formula; space group; system; method; remark; result; experimental value
RhTi4Al5; P4/mmm; -; PET-MAD-S 1.6 (machine-learned potential); -; mean atomic volume 15.6 A^3/atom; -
tin(IV) sulfide; No. 166; 2 GPa; HSE06+D3(BJ); -; calculated Eg 2.07 eV; SnS2 (P-3m1): band gap 2.1 eV (n-type)
ScBN2; No. 156; -; r2SCAN+rVV10; -; "ρ 3.607 g/cm^3; average nearest-neighbor distance ⟨dNN⟩ 1.838 angstrom; cell parameter a 2.900 angstrom; length of lattice vector c 15.88 angstrom; average nearest-neighbor distance at the 3-coordinate Sc site 1.935 angstrom"; -
CsKNa2Mg4Bi4; No. 107; -; TASK; -; effective mass of electrons 0.19 mₑ; -
C7H5IO2; P21; -; rMGGAC; doubtful; harmonic mean of the directional hole effective masses 2.106 mₑ; -
Y3ScO6; No. 146; uniaxial strain ∥ [0001]: -1.6%; r2SCAN+D3(BJ)-ATM; -; "E_strain 1.611 meV per atom; stress along the uniaxial loading direction (positive for tension) -2.349 GPa"; -
monoclinic barium bismuthate; No. 12; -; WC; -; mean atomic volume 16.8 A^3/atom; volume 16.42 Å³/atom (diffraction)
Y3FeGa5; No. 189; -; r2SCAN; doubtful; minimum optical phonon frequency ω_min at the Γ point (imaginary modes negative) -361.6 cm⁻¹; -
IrAgCu2; No. 10; -; LDA; -; minimum optical phonon frequency ω_min at the Γ point (imaginary modes negative) 71.41 cm⁻¹; -
Y2TiMoCSi2; Cm; Cm order with 33% unlike pairs; HSE06; doubtful: it includes the strain energy of another functional's geometry; E − E(Cm order, 100% unlike pairs) -0.902 meV per atom; -
Cu3AgGa2Al2Te8; C2; -; TASK; -; calculated Eg 0.84 eV; -
SrTiO3; P4mm; on the lattice of BaTiO3; PBEsol; -; "average nearest-neighbor distance ⟨dNN⟩ 2.057 angstrom; average nearest-neighbor distance at the 12-coordinate Sr site 2.827 angstrom"; -
nine-layer rhombohedral barium ruthenate; -; ε_biax = -2% in the (0001) plane; PBEsol; -; mean atomic volume 13.0 A^3/atom; unstrained BaRuO3 (R-3m): volume 13.78 Å³/atom (diffraction)
MgCd3S3Se; No. 47; ε_biax = +0.75% in the (100) plane; HSE06; -; "longest S bond length in the first coordination shell 2.773 angstrom; lattice strain perpendicular to the (100) planes -0.574 %"; -
Ru2Ni3; No. 71; -; LDA; -; average DOS within approximately ±0.2 eV of the Fermi level 1.331 states/eV per atom; -
BaAgPO4; No. 112; -; PBEsol; -; "harmonic mean of the directional hole effective masses 1.952 mₑ; median optical transition energy 9.677 eV; relative energy E_rel (reference: I-4 ordering) 56.20 meV per atom"; -
Ta3AgAu; No. 8; -; r2SCAN; -; mean atomic volume 17.5 A^3/atom; -
TiZrSnS6; R-3; R-3 order with 100% unlike pairs; SevenNet-l3i5 (machine-learned potential); doubtful: it includes the strain energy of another functional's geometry; relative energy E_rel (reference: R3 ordering) -0.379 meV per atom; -
HfSnPtS6; P-31m; -; rev-vdW-DF2; -; mean atomic volume 21.8 A^3/atom; -
In4PbGe3Te4; No. 6; -; BEEF-vdW; doubtful: it includes the strain energy of another functional's geometry; formation energy from the elements -0.14 eV per atom; -
Co2Al3; No. 164; -; HSE06; doubtful: it includes the strain energy of another functional's geometry; formation energy from the elements -0.24 eV per atom; -
VNi2Te6; No. 12; -; rVV10; -; "smallest first-neighbour distance of tellurium 2.583 angstrom; longest Te bond length in the first coordination shell 2.759 angstrom"; -
Lu2CN2O2; No. 164; -; r2SCAN; -; formation energy from the elements -2.41 eV per atom; -
Ag3GeF7; No. 160; using the Ag3TiF7 cell parameters; PBEsol; doubtful; harmonic mean of the directional hole effective masses 2.809 mₑ; -